Calculated properties

According to r2SCAN+rVV10, Li3CmTe3 (R-3) has a mean atomic volume of 28 Å^3/atom.

At the r2SCAN level, Ge₂SiO₆ (Ibam) shows a mean atomic volume of 15 Å^3/atom.

According to r2SCAN, the calcium palladium antimonide Ca₃Pd₄Sb₄ (Immm) has a mean atomic volume of 22 Å^3/atom.

According to r2SCAN+U, the sodium manganese fluoride Na₂MnF₅ (P2₁/c) has a mean atomic volume of 13 Å^3/atom.

At the r2SCAN level, ThMgZn₄ intermetallic (P6/mmm) shows a mean atomic volume of 19 Å^3/atom.

At the r2SCAN+U level, the yttrium chromium oxide YCrO₄ (P2₁/c) shows a mean atomic volume of 12 Å^3/atom. In experiments on YCrO4 (I41/amd), the volume is 13.17 Å³/atom (diffraction).

According to r2SCAN+rVV10, the silver lead tin bromide AgPbSn₂Br₈ (P2/m) has a mean atomic volume of 33 Å^3/atom.

At the r2SCAN level, BaMgPdAu intermetallic (R3m) shows a mean atomic volume of 26 Å^3/atom.

At the r2SCAN level, LaMg₉Ni₃ intermetallic (C2/m) shows a mean atomic volume of 19 Å^3/atom.

At the r2SCAN level, TiVGaN (P-3m1) shows a mean atomic volume of 12 Å^3/atom.

At the r2SCAN level, UTaN2 (Pnma) shows a mean atomic volume of 13 Å^3/atom.

At the r2SCAN level, Pt₃CuAl₂ intermetallic (P4/mmm) shows a mean atomic volume of 14 Å^3/atom.

According to r2SCAN, Nd₂H₂SeS (P-3m1) has a mean atomic volume of 18 Å^3/atom.

According to r2SCAN, BaIrSn intermetallic (C2/m) has a mean atomic volume of 29 Å^3/atom.

According to r2SCAN, the cesium mercury fluoride Cs₂Hg₃F₈ (C2/m) has a mean atomic volume of 22 Å^3/atom.

According to r2SCAN+U, SrMgCo(PO4)2 (P-1) has a mean atomic volume of 12 Å^3/atom.